DFT results

Measurements on Na3Sb (P63/mmc) find a volume of 29.48 Å³/atom (diffraction).
Q: What does PBE+D3(BJ) give for hexagonal Na3Sb?
A: The volume is 28 Å³/atom.

In experiments on OsO2 (P42/mnm), the volume is 10.75 Å³/atom (diffraction).
Task: estimate the DFT (PBEsol) result for OsO2 (space group P4_2/mnm).
Answer: volume 11 Å³/atom

Task: estimate the PET-OMAD-S (machine-learned potential) result for YScN2 (space group P3m1).
Answer: volume 15 Å³/atom

Q: What does revTPSS give for B2NAs (space group P-4m2) (under uniaxial strain of +1.5% in the [110] direction)?
A: The volume is 10 Å³/atom.